{"formula": "ZnAl2Se4", "sg": "I-42m", "case": "+1% biaxial strain in the (110) plane", "experiment": "unstrained ZnAl2Se4 (I-4): band gap = 3.68 eV (single crystal, 10 K, direct, from A exciton series limit, E||c, excitonic reflection spectra)", "xc": "PBEsol+U", "computed smallest direct gap [eV]": 1.950}
{"formula": "HfTiSi₂S₈", "sg": "I-4m2, No. 119", "case": "-1.5% uniaxial strain along [100]", "xc": "DFT-r2SCAN", "lattice constant c [Å]": 7.360, "density [g/cm³]": 3.739, "mean distance to the nearest neighbour [Å]": 2.185, "shortest distance from Ti to its first shell of neighbours [Å]": 2.531, "longest distance from Ti to its first shell of neighbours [Å]": 2.611, "mean transverse strain [%]": 0.276}
{"formula": "Be₂CuAlTe₄", "sg": "I-42m, No. 121", "case": "at 3 GPa", "xc": "DFT (LDA)", "computed smallest direct gap [eV]": 1.483}
{"formula": "Zn₂InSb₂", "sg": "P-3m1, No. 164", "xc": "DFT-r2SCAN", "density of states within about 0.2 eV of the Fermi level [states/eV per atom]": 0.315, "Drude plasma energy (mean over directions) [eV]": 4.622, "Drude plasma energy (in the basal plane) [eV]": 4.880, "Drude plasma energy (along c) [eV]": 4.058, "resistivity times mean free path, ρλ (mean over directions) [10⁻¹⁶ Ω m²]": 19.72, "resistivity times mean free path, ρλ (in the basal plane) [10⁻¹⁶ Ω m²]": 18.02}
{"formula": "TiInSeS", "sg": "R3m, No. 160", "xc": "DFT-HSE06", "computed band gap [eV]": 0.00}
{"formula": "scheelite-type CaMoO₄", "case": "+3% biaxial strain in the (110) plane", "experiment": "unstrained CaMoO4 (I41/a): band gap = 3.87 eV (powder, optical band gap)", "xc": "DD-RSH-CAM", "computed smallest direct gap [eV]": 6.483}
{"formula": "Ta₃Ru₄Al", "sg": "Cmmm, No. 65", "xc": "DFT-r2SCAN", "lattice constant a [Å]": 6.121, "lattice constant b [Å]": 12.67, "lattice constant c [Å]": 3.108, "density [g/cm³]": 13.42, "mean distance to the nearest neighbour [Å]": 2.669}
{"formula": "Cu₆Si₂N", "sg": "Fm-3m, No. 225", "xc": "r2SCAN-L", "remark": "doubtful", "density of states within about 0.2 eV of the Fermi level [states/eV per atom]": 0.421}
{"formula": "InAlN₂", "sg": "R-3m, No. 166", "case": "+1.2% biaxial strain in the (0001) plane", "xc": "DFT-r2SCAN", "lattice constant a [Å]": 3.113, "lattice constant c [Å]": 15.22, "density [g/cm³]": 6.623, "mean distance to the nearest neighbour [Å]": 2.156, "shortest distance from In to its first shell of neighbours [Å]": 2.300, "longest distance from In to its first shell of neighbours [Å]": 2.300}
{"formula": "ilmenite LiNbO₃", "experiment": "LiNbO3 (R3c): refractive index = 2.3 (single crystal, birefringent)", "xc": "HSE06+BSE", "binding energy of the lowest direct exciton [eV]": 0.996, "energy of the lowest bright exciton [eV]": 4.532, "refractive index at 589 nm with excitons": 2.215}
{"formula": "B₇P₂Bi₃Sb₂", "sg": "R3m, No. 160", "case": "at 7.5 GPa", "xc": "DFT-HSE06", "computed smallest direct gap [eV]": 1.002}
{"formula": "Zr₆InGa₂N₃", "sg": "C2/m, No. 12", "xc": "DFT-PBEsol", "remark": "without LO-TO splitting", "highest zone-center phonon [cm⁻¹]": 535}
{"formula": "TiZr₂V", "sg": "F-43m, No. 216", "xc": "DFT-r2SCAN", "remark": "doubtful", "density of states within about 0.2 eV of the Fermi level [states/eV per atom]": 0.779, "mean Fermi velocity [10⁵ m/s]": 3.276, "spin polarisation near the Fermi level [%]": -43.27, "largest spin moment on one atom [μB]": 2.717, "Drude plasma energy (mean over directions) [eV]": 3.584, "resistivity times mean free path, ρλ (mean over directions) [10⁻¹⁶ Ω m²]": 15.14}
{"formula": "Ti₂CoAl₃", "sg": "R-3m, No. 166", "case": "on the lattice of Ti2AgAl3", "xc": "DFT-PBEsol", "remark": "without LO-TO splitting", "highest zone-center phonon [cm⁻¹]": 490}
{"formula": "HfPt3S8", "sg": "P-3m1", "case": "+3% biaxial strain in the (0001) plane", "xc": "MACE-MPA-0+D3(BJ) (machine-learned potential)", "lowest optical phonon at the zone centre (negative if imaginary) [cm⁻¹]": 18.86}
{"formula": "Rb₂NaLiS₂", "sg": "P-4m2, No. 115", "xc": "PET-OMat-S (machine-learned potential)", "lowest optical phonon at the zone centre (negative if imaginary) [cm⁻¹]": 61.22}
{"formula": "HfTi2B6", "sg": "P6/mmm", "xc": "DFT-r2SCAN", "density [g/cm³]": 6.939, "mean distance to the nearest neighbour [Å]": 1.962, "lattice constant a [Å]": 5.307, "lattice constant c [Å]": 3.327, "mean distance from the Ti site to its 12 nearest neighbours [Å]": 2.421}
{"formula": "rocksalt PbSe", "sg": "Fm-3m, No. 225", "case": "-2.4% biaxial strain in the (110) plane", "experiment": "unstrained PbSe (Fm-3m): zone-centre TO phonon = 44 cm⁻¹ (300 K)", "xc": "PET-OMAD-S (machine-learned potential)", "remark": "without LO-TO splitting", "highest zone-center phonon [cm⁻¹]": 80}
{"formula": "LaAg₂Au₂In", "sg": "Imm2, No. 44", "xc": "DFT-PBEsol", "elastic Debye temperature [K]": 205.4}
{"formula": "In₂GaN₃", "sg": "P-3m1, No. 164", "case": "+1.5% uniaxial strain along [0001]", "xc": "PBEsol0", "computed smallest direct gap [eV]": 2.178}
{"formula": "KAlBiH", "sg": "P3m1, No. 156", "xc": "SevenNet-l3i5 (machine-learned potential)", "highest zone-centre vibration of the computed cell [cm⁻¹]": 1238}
{"formula": "Rb2KInIBr3", "sg": "Pm", "xc": "DFT-HSE06", "density [g/cm³]": 3.420, "mean distance to the nearest neighbour [Å]": 3.395, "lattice constant a [Å]": 8.509, "lattice constant b [Å]": 4.905, "lattice constant c [Å]": 8.530, "β of the conventional cell [°]": 109.4}
{"formula": "ThCdNAs", "sg": "R-3m, No. 166", "case": "+1.5% uniaxial strain along [11-20]", "xc": "DFT-PBEsol", "computed smallest direct gap [eV]": 0.572}
{"formula": "NbO₂", "sg": "Cm, No. 8", "experiment": "NbO2 (I41/a): volume = 11.69 Å³/atom (diffraction)", "xc": "r2SCAN+D3(BJ)", "volume [Å³ per atom]": 12.3}